At the the Hubbard-I limit (on PBEsol, with multiplets scaled to measurement) level, EuAcO3 (Pnma) shows a lanthanide valence in the Hubbard-I approximation of 3 and a charge transfer energy Δ_CT from the occupied bands to the 4f shell of 3.3 eV.

At the the Hubbard-I limit (on PBEsol, with multiplets scaled to measurement) level, monoclinic AlEuNaNbO6 (Cm) shows a lanthanide valence in the Hubbard-I approximation of 3 and a charge transfer energy Δ_CT from the occupied bands to the 4f shell of 2.5 eV.